First-principles data

[vdW-DF-cx] Y5Pb3 (space group No. 193): unit cell dimension a = 8.961 Å, c = 6.553 Å
[HSE06] hexagonal La2O2S: unit cell dimension a = 4.045 Å, c = 6.945 Å [measured: a = 4.052, c = 6.941 Å (Ce2O2S type)]
[PBEsol] phenakite-type Li2BeF4: unit cell dimension a = 13.334 Å, c = 8.906 Å [measured: a = 13.29, c = 8.91 Å (Be2SiO4 type, single crystal, hexagonal cell, single-crystal X-ray diffraction)]
[rVV10] Nd3Te4 (space group I-43d): unit cell dimension a = 9.648 Å [measured: a = 9.43 Å (Th3P4 type)]
[optB86b-vdW] CsPbI2Br (space group No. 62): unit cell dimension a = 9.025 Å, lattice parameter b = 11.641 Å, c = 8.464 Å
[AM05] Tb4GaSbS9 (space group Aea2): unit cell dimension a = 13.402 Å, lattice parameter b = 13.676 Å, c = 14.028 Å [measured: a = 13.53, b = 13.85, c = 14.05 Å (293 K, diffraction, on the paper's own axes)]
[PBE0] LiIn (space group Fd-3m): unit cell dimension a = 6.801 Å [measured: a = 6.8 Å (B32)]
[revPBE] triclinic CuWO4 (remark: it relaxed far from the starting structure): unit cell dimension a = 5.199 Å, lattice parameter b = 4.948 Å, c = 6.552 Å, lattice angle α = 83.89 deg, ∠(a, c) = 72.25 deg, lattice angle γ = 81.66 deg [measured: a = 4.709, b = 5.845, c = 4.884 Å (triclinic cuproscheelite, powder x-ray diffraction, on the paper's own axes)]
[r²SCAN] CeSn3 (space group No. 221): unit cell dimension a = 4.724 Å [measured: a = 4.722 Å (ordered Cu3Au type)]
[HSE06+D3] chalcopyrite MnGeAs2: unit cell dimension a = 5.795 Å, c = 10.893 Å
[revPBE] cubic double perovskite Ba2ZnWO6: unit cell dimension a = 8.262 Å [measured: a = 8.122 Å (experimental value quoted from Iwakura et al.)]
[LAK] bcc Na: unit cell dimension a = 4.199 Å [measured: a = 4.24 Å (90 K)]
[r²SCAN] dhcp La (space group No. 194): unit cell dimension a = 3.787 Å [measured: a = 3.774, c = 12.17 Å (four-layer hexagonal close-packed cell)]
[BLYP] rock-salt CaO (space group Fm-3m): unit cell dimension a = 4.870 Å [measured: a = 4.8 Å (sodium chloride structure, 298 K)]
[MS2] orthorhombic CaZrO3: unit cell dimension a = 5.767 Å, lattice parameter b = 8.009 Å, c = 5.577 Å [measured: a = 4.02 Å (perovskite, pseudocubic cell, on the paper's own axes)]
[B3LYP] HgSO4 (space group Pmn21): unit cell dimension a = 6.587 Å, lattice parameter b = 4.968 Å, c = 5.020 Å [measured: a = 6.581, b = 4.785, c = 4.821 Å (diffraction, on the paper's own axes)]